DFT results

compound  space group  system  method  remark  result  lab value
AlInZn3SeS5  R3  -  GGA-PBEsol  -  low-frequency dielectric constant 9.4  -
AlCs2AgF6  Fm-3m  in the unit cell of AgTl2AlF6  HLE16  -  calculated smallest direct gap 6.865 eV  -
ordered Sn0.1Si0.9  I-4  -  GGA-PBEsol  -  hole eff. mass (directional harmonic avg.) 0.209 mₑ; isotropic shear modulus μ (Hill approximation) 56.02 GPa; Hill-averaged Young's modulus 138.2 GPa; elastic stiffness coefficient c11 151.4 GPa; elastic stiffness coefficient c12 49.00 GPa  -
SiC  P-6m2  at 3 GPa  rev-vdW-DF2  -  calculated smallest direct gap 1.690 eV  SiC (cubic, F-43m) at ambient pressure: smallest direct gap = 6.0 eV (300 K)
Mg6SeSTe4  C2/m  -  PET-OMAD-S (machine-learned potential)  -  isotropic shear modulus μ (Hill approximation) 32.47 GPa; Hill-averaged Young's modulus 80.98 GPa; ν_H 0.247; longitudinal sound velocity v_l (polycrystalline) 4.607 km/s; isotropic aggregate V_S 2.670 km/s; elastic-constant Debye temperature T_D 308.8 K  -
B-type Y2O3  -  ε = +2.25% along [100], all other strain components zero  GGA-PBEsol  -  lowest zone-centre optic mode frequency (negative when imaginary) 88.70 1/cm  -
V2Al  Cmcm  at 6 GPa  r²SCAN  -  first-shell V bond distance (max.) 3.121 Å; ΔV/V -3.319 %  -
Hg3Te2Cl2  I213  -  PET-MAD-S 1.6 (machine-learned potential)  -  V/N 30.0 Å³/atom  volume = 29.01 Å³/atom (diffraction)
rutile SnO2  P42/mnm  biaxially strained by +3.6% in the (110) plane, cell otherwise fixed  r²SCAN  -  E_strain 50.71 meV/atom; ⟨σ_∥⟩ (tension positive) 17.01 GPa  -
Nb2Ti2CN3  Amm2  -  MACE-MPA-0 (machine-learned potential)  -  enthalpy of formation -0.97 eV per atom  -
NbAlO4  F-43m  at 4 GPa  r²SCAN  -  V/N 22.7 Å³/atom  -
ordered TaSi0.75Ge0.25S  I-42m  -  r2SCAN+rVV10  without LO-TO splitting  maximum zone-center phonon frequency (no LO-TO splitting) 484 1/cm  -
Cd4TeO3  P-43m  -  r²SCAN  -  enthalpy of formation -0.86 eV per atom  -
CoVGe  P63/mmc  under biaxial strain of -1.6% in the (0001) plane  HSE  -  lowest zone-centre optic mode frequency (negative when imaginary) -66.70 1/cm  -
AgNCO  P21/m  -4.5% uniaxial strain along [100]  rVV10  -  E_strain 2.888 meV/atom; axial stress under uniaxial loading (tensile positive) -1.508 GPa  -
Ga2PtMg6  P-62m  -  GGA-PBEsol  -  electronic density of states near the Fermi level (within about 0.2 eV) 0.333 states/eV per atom  -
ordered ZnSe0.25Te0.75  R3m  -  PET-OMAD-S (machine-learned potential)  -  V/N 26.6 Å³/atom  -
ZnCu2GeSeS3  Cm  -  r²SCAN  -  calculated electronic band gap 0.59 eV  -
Hf4Al2CB  P-3m1  -  MS-PBEl  -  enthalpy of formation -0.55 eV per atom  -
AlGa5P4Sb2  Pmm2  under biaxial strain of -1.5% in the (001) plane  GGA-PBEsol  -  E_strain 3.833 meV/atom; ⟨σ_∥⟩ (tension positive) -1.837 GPa  -
Sc6WO12  R-3  -  HSE  -  calculated smallest direct gap 4.838 eV  -
In3AuBa2  Cm  -  optB88-vdW  -  electronic density of states near the Fermi level (within about 0.2 eV) 0.680 states/eV per atom  -
InGa2BSb3P  Cm  +1% biaxial strain in the (010) plane  r²SCAN  doubtful: the k-mesh, or the interpolation on it, may be too coarse; without LO-TO splitting  maximum zone-center phonon frequency (no LO-TO splitting) 551 1/cm  -
IrCu  I41/amd  -  PET-OMat-S (machine-learned potential)  -  V/N 13.3 Å³/atom  -